First-principles data

We ran r²SCAN on TlGaF4 in I-4m2, #119 and found that its computed minimum vertical band gap is 5.043 eV.

We ran r²SCAN on monoclinic zirconia in P2_1/c, #14 and found that its computed minimum vertical band gap is 4.179 eV. When ZrO2 (P21/c) is measured, the smallest direct gap is 5.3 eV (monoclinic, electron energy loss spectroscopy).

When lithium thiophosphate (Li3PS4) in I-42m, #121 is calculated with optB88-vdW, the computed minimum vertical band gap is 2.621 eV.

We ran SCAN on InS in Pnnm (started as P21/c) and found that its computed minimum vertical band gap is 2.124 eV. In experiments on it, the smallest direct gap is 2.58 eV (orthorhombic, single crystal, 10 K, optical absorption).